DFT-PBE gives a neutral Li vacancy (site 1 of 2) in Li2FeNiO4 in I-4m2 (32-atom cell) (remark: doubtful) a density of states within about 0.4 eV of the Fermi level of 0.479 states/eV per atom, a spin polarisation near the Fermi level of -35.04 % and a net spin moment of the cell of 12.94 μB.

rVV10 gives a Pt_Ni center in CaNiZnP2 in I-4m2 (substitution level 1/5) a density of states within about 0.4 eV of the Fermi level of 0.388 states/eV per atom.

DFT-PBEsol predicts that NiCuAl in P3m1 has a density of states within about 0.4 eV of the Fermi level of 0.600 states/eV per atom.

DFT (LDA) predicts that a Cr_Mn center in manganese diboride in P6/mmm (substitution level 1/8) has a density of states within about 0.4 eV of the Fermi level of 0.381 states/eV per atom, a spin polarisation near the Fermi level of -15.41 %, a net spin moment of the cell of 0.429 μB and a largest spin moment on one atom of 2.002 μB.

DFT-PBEsol predicts that Ru2ZnSi in P4/mmm has a density of states within about 0.4 eV of the Fermi level of 0.760 states/eV per atom.

DFT-PBEsol predicts that Ni6AlBi in Pmm2 has a density of states within about 0.4 eV of the Fermi level of 0.839 states/eV per atom.

PBE+D3(BJ) gives TaZrS4 in P2/m a density of states within about 0.4 eV of the Fermi level of 0.348 states/eV per atom.

DFT-PBEsol gives HfTi3C2N2 in Pmm2 a density of states within about 0.4 eV of the Fermi level of 0.267 states/eV per atom.

r2SCAN+D3(BJ) gives ordered Sn0.4Si0.1Ge0.5 in R3m a density of states within about 0.4 eV of the Fermi level of 0.101 states/eV per atom.

AM05 predicts that Ti2FeCo in P4/mmm has a density of states within about 0.4 eV of the Fermi level of 0.818 states/eV per atom, a spin polarisation near the Fermi level of 21.49 % and a largest spin moment on one atom of 0.648 μB.

DFT-PBE gives Nb4FeSi in P4/mcc a density of states within about 0.4 eV of the Fermi level of 1.046 states/eV per atom.

DFT-PBEsol predicts that ScNbB2 in Pmc21 has a density of states within about 0.4 eV of the Fermi level of 0.534 states/eV per atom.

SCAN gives CuInGe2O6 in R3 a density of states within about 0.4 eV of the Fermi level of 0.073 states/eV per atom.

DFT-PBEsol gives a neutral Vac_Mo center (site 2 of 2) in Ta2Mo2SSe7 in P3m1 (36-atom simulation cell) a density of states within about 0.4 eV of the Fermi level of 0.611 states/eV per atom.

DFT-PBEsol gives ZrCuSiAs in P4/nmm a density of states within about 0.4 eV of the Fermi level of 0.208 states/eV per atom.

DFT-PBE gives a neutral Vac_W center (next to 3 Ge and 7 Si) in W3GeSi5 in Fmm2 (27-atom simulation cell) a density of states within about 0.4 eV of the Fermi level of 0.185 states/eV per atom.

DFT-PBE predicts that HfTa2NbC4 in Cmmm has a density of states within about 0.4 eV of the Fermi level of 0.309 states/eV per atom.

DFT-PBEsol gives Ti2HfCN2 in Imm2 a density of states within about 0.4 eV of the Fermi level of 0.337 states/eV per atom.

DFT-r2SCAN gives a neutral Vac_Al center (site 3 of 6) in Al3N2P in P3m1 (36-atom simulation cell) a density of states within about 0.4 eV of the Fermi level of 0.164 states/eV per atom.

optB88-vdW predicts that a Ti_Zr center (site 3 of 3) in ordered Hf0.5Zr0.5N in P3m1 (x_Ti = 16.7%) has a density of states within about 0.4 eV of the Fermi level of 0.338 states/eV per atom.

DFT (LDA) gives Zn2Al5 in C2/m a density of states within about 0.4 eV of the Fermi level of 0.379 states/eV per atom.

DFT-PBE predicts that ScTaFeCo in P4mm has a density of states within about 0.4 eV of the Fermi level of 0.686 states/eV per atom, a spin polarisation near the Fermi level of 37.88 % and a largest spin moment on one atom of 0.842 μB.

DFT-PBE predicts that CoNi5Cu2 in Pm has a density of states within about 0.4 eV of the Fermi level of 1.195 states/eV per atom, a spin polarisation near the Fermi level of -59.21 % and a largest spin moment on one atom of 1.649 μB.

DFT-r2SCAN gives Y3Ag3Pb2Si in P-62m (remark: doubtful: the average over energy may be far from the value at the Fermi level itself, and can even change the other way) a density of states within about 0.4 eV of the Fermi level of 0.178 states/eV per atom.

DFT-PBE predicts that a neutral Vac_W center in ordered W0.4Mo0.6C in P-6m2 (40-atom simulation cell) has a density of states within about 0.4 eV of the Fermi level of 0.254 states/eV per atom.

TPSS predicts that ZrVTe3S5 in P1 has a density of states within about 0.4 eV of the Fermi level of 0.351 states/eV per atom.

AM05 predicts that Mn9Cu3CN2 in P-3m1 has a density of states within about 0.4 eV of the Fermi level of 1.059 states/eV per atom, a spin polarisation near the Fermi level of -7.26 % and a largest spin moment on one atom of 2.000 μB.

AM05 gives CdHfRe2Fe2 in Pm a density of states within about 0.4 eV of the Fermi level of 0.922 states/eV per atom, a spin polarisation near the Fermi level of -3.57 % and a largest spin moment on one atom of 1.647 μB.

DFT-PBE gives TiCo2Al in P4/mmm a density of states within about 0.4 eV of the Fermi level of 0.583 states/eV per atom, a spin polarisation near the Fermi level of 34.10 % and a largest spin moment on one atom of 0.537 μB. Measurements on TiCo2Al (Fm-3m) find an ordered moment of 0.35 μB (for Co).

DFT-PBEsol predicts that CaF2-type platinum dialuminide has a density of states within about 0.4 eV of the Fermi level of 0.386 states/eV per atom.

DFT-r2SCAN predicts that a Li_Au center in LuAu3Al7 in R-3c (substitution level 1/12) has a density of states within about 0.4 eV of the Fermi level of 0.183 states/eV per atom.

TPSS predicts that a Sn_W center (next to 3 Ge and 7 Si) in W2Mo2Ge3Si5 in Amm2 (x_Sn = 16.7%) has a density of states within about 0.4 eV of the Fermi level of 0.284 states/eV per atom.